Simulation summary

[DFT-PBEsol] rock-salt PbTe (Fm-3m), neutral Te vacancy, 32-atom cell: mean radial shift ⟨Δr⟩ of the defect's first neighbours (negative if inward) = -0.114 Å, largest displacement of a host atom = 0.518 Å
[DFT (LDA)] InAl2P2As (P3m1), (11-20) surface, 10.0 Å film: ionization potential (IP) = 5.5 eV
[DFT-PBEsol] CrWSi4 (C2/m): N(E) within ~0.2 eV of E_F = 0.127 states/eV per atom
[optB86b-vdW] ordered In0.75Al0.25N (Pm), zinc substitutional on aluminum (ZnAl), sublattice concentration 1/4 (remark: doubtful: it includes the strain energy of another functional's geometry): substitution energy = 4.0 eV
[PBE+D3(BJ)] MoTaS3Se (P3m1), neutral selenium-on-sulfur antisite defect (SeS) (site 2 of 3), 24-site supercell: mean radial shift ⟨Δr⟩ of the defect's first neighbours (negative if inward) = 0.040 Å, largest displacement of a host atom = 0.040 Å
[rev-vdW-DF2] rhombohedral CrCl3: unit cell dimension a = 5.948 Å, unit-cell edge length c = 17.10 Å, mass density = 3.011 g/cm³, mean nearest-neighbour distance = 2.341 Å, mean interlayer spacing ⟨d⟩ = 5.699 Å [experiment: a = 6 Å (FeCl3 type); CrCl3 (hexagonal): density = 2.87 g/cm³ (298 K)]
[DFT-PBEsol] CuAu-type PtNi: N(E) within ~0.2 eV of E_F = 1.506 states/eV per atom, degree of spin polarisation around E_F = -55.32 %, largest atomic spin magnetic moment = 0.774 Bohr magnetons [experiment: Ni0.5Pt0.5 (alloy, Fm-3m): ordered moment = 0.28 μB (for Ni, magnetic diffuse neutron scattering)]
[DFT-PBEsol] Zn2Cd3BeS6 (P3m1), neutral zinc-on-cadmium antisite defect (ZnCd) (site 2 of 3), 36-site supercell: theoretical widest band gap in the vicinity of the Fermi level = 1.410 eV, theoretical ε(lowest unoccupied) − ε(highest occupied) = 1.410 eV
[HSE06@PBE] chalcopyrite MgSiN2, (1 1 0)-oriented surface, t_film = 6.5 Å: theoretical E_gap = 3.6 eV [experiment: bulk MgSiN2 (Pna21): band gap = 5.6 eV (X-ray emission and absorption)]
[PET-MAD-S 1.6 (machine-learned potential)] Y4AsPSe3 (P-6m2): volume = 28 Å^3/atom
[vdW-DF-cx] ordered W0.5Mo0.5Te2 (Cm): directional harmonic mean hole mass ⟨1/m_h*⟩⁻¹ = 1.366 m_e
[DFT-r2SCAN] rhombohedral Sb (R-3m), As substituting for Sb, 1 in 32 (remark: doubtful): N(E) within ~0.4 eV of E_F = 0.141 states/eV per atom
[HSE06@PBE] AlIn2As3 (I-4m2), (1 0 0)-oriented surface, t_film = 4.2 Å: theoretical E_gap = 2.2 eV
[PBE+D3(BJ)] Sn2GeTe5Se, sheet: theoretical E_gap = 0.0 eV
[r2SCAN+rVV10] Sn4MgGeO6 (Pmm2) (remark: doubtful: the gap is so narrow that the bands may be inverted): directional harmonic mean hole mass ⟨1/m_h*⟩⁻¹ = 0.890 m_e
[PBE+U] RbNiCl3 (P63/mmc): largest atomic spin magnetic moment = 1.740 Bohr magnetons [experiment: ordered moment = 1.6 μB (for Ni, extrapolated to 0 K)]
[BLYP] TaTiSi4 (Amm2), (0 1 0)-oriented surface, t_film = 3.5 Å (remark: doubtful: it includes the strain energy of another functional's geometry): γ_surf = 1.4 J/m^2
[DFT-PBEsol] LuSc2N3 (P-3m1), (10-10) surface, 5.6 Å film: WF = 3.8 eV
[DFT-PBE] ZnLaCsTe3 (Cmcm), aluminum substitutional on zinc (AlZn), 25% Al doping: unit cell dimension a = 4.675 Å, length of lattice vector b = 17.16 Å, unit-cell edge length c = 12.26 Å, mean dopant–neighbour distance over the 4 closest atoms = 2.703 Å, relative variation of the volume per atom = 1.153 %
[rev-vdW-DF2] TaMoS4 (P-6m2): N(E) within ~0.4 eV of E_F = 0.331 states/eV per atom
[PBEsol+D3(BJ)] SnCs2I6 double perovskite, (1 1 1)-oriented surface, t_film = 13.3 Å: electron affinity (EA) = 5.4 eV
[DFT-r2SCAN] zinc-blende InP (F-43m), (1 1 0)-oriented surface, t_film = 18.7 Å (remark: doubtful: it includes the strain energy of another functional's geometry): γ_surf = 0.7 J/m^2 [experiment: surface energy = 0.86 J/m² (single crystal, (110) face, indentation bend fracture)]
[DFT-PBEsol] ordered Ga0.2Al0.8Sb (R3m), (11-20)-oriented surface, t_film = 8.7 Å: ionization potential (IP) = 4.8 eV
[DFT-PBEsol] MgCu2 (Fd-3m), neutral O interstitial, 24-atom cell: N(E) within ~0.4 eV of E_F = 0.342 states/eV per atom